DFT results

K2WCl6 (space group Fm-3m) was studied in DFT-LDA, where its average volume per atom equals 22.5 Å³ per atom.
WMoC (space group I-4m2, No. 119) was studied in GGA-PBE, where its average volume per atom equals 12.4 Å³ per atom.
In the lab, CdGa2S4 (I-4) shows a volume of 22.37 Å³/atom (diffraction). Within PET-OMAD-S (machine-learned potential), defect chalcopyrite CdGa2S4 (space group I-4) is found to have an average volume per atom of 22.2 Å³ per atom.
CaMgO2 (space group P4/mmm, No. 123) was studied in GGA-PBE, where its average volume per atom equals 12.1 Å³ per atom.
Experimentally, unstrained CdSe (P63mc) has a volume of 28.05 Å³/atom (diffraction). Within vdW-DF-cx, zinc-blende CdSe (space group F-43m) (+0.8% biaxial strain in the (001) plane) is found to have an average volume per atom of 28.9 Å³ per atom.
Measurements on Pt (Fm-3m) find a volume of 15.09 Å³/atom (diffraction). Within GGA-PBEsol, fcc Pt is found to have an average volume per atom of 15.0 Å³ per atom.
Within PET-OMat-S (machine-learned potential), TiSi3C4 (space group P-4m2) (-2% biaxial strain in the (001) plane) is found to have an average volume per atom of 10.9 Å³ per atom.
GaBNP (space group P3m1, No. 156) was studied in CHGNet 0.3.0 (machine-learned potential), where its average volume per atom equals 12.4 Å³ per atom.